Computed values

Compound; Symmetry; Case; Method; Volume [Å³ per atom]; experiment
tetragonal ordered CdSn₀.₅Ge₀.₅P₂; I4̄, no. 82; under biaxial strain of +1.2% in the (100) plane; HSE; 24.2; -
AgCd2AlS4; I-42m; -; PET-OMat-S+D3(BJ) (machine-learned potential); 22.9; -
orthorhombic RbKAuAs; Ama2, no. 40; -; r²SCAN; 31.3; -
trigonal Sr₃P₂; P3̄m1, no. 164; -; vdW-DF3-opt2; 29.9; -
orthorhombic GaAsO₄; Cmmm, no. 65; -; SevenNet-0 (machine-learned potential); 10.1; GaAsO4 (P3121): volume = 13.63 Å³/atom (293 K, diffraction)
chalcostibite CuSbS₂; Pnma, no. 62; under biaxial strain of -0.8% in the (001) plane; r²SCAN; 20.8; unstrained CuSbS2 (Pnma): volume = 20.70 Å³/atom (diffraction)
tetragonal K₂SeI₄; I4/mmm, no. 139; -; r2SCAN+SOC; 43.7; -
hexagonal ordered Ag₂PdGa₀.₅Al₀.₅; P6̄m2, no. 187; -; GGA-PBEsol; 16.7; -
BaSrPd2Ge6; Amm2; -; r²SCAN; 21.2; -
cubic NiCo₃; Pm3̄m, no. 221; -; LDA; 10.1; -
rhombohedral TlGaSSe; R3m, no. 160; -; rVV10; 26.8; -
tetragonal Sc₂TiZnN; P4/mmm, no. 123; -; r²SCAN; 15.7; -
Ga5N2PAs2; R3m; -; HSE; 17.5; -
tetragonal MgHfPt₄Zn₂; P4/mmm, no. 123; -; r²SCAN; 15.6; -
KZn4Sb3; P4/mmm; -; MS0; 26.1; -
InGa2AlAs4; Pmm2; -0.8% biaxial strain in the (001) plane; r2SCAN+D3(BJ); 23.6; -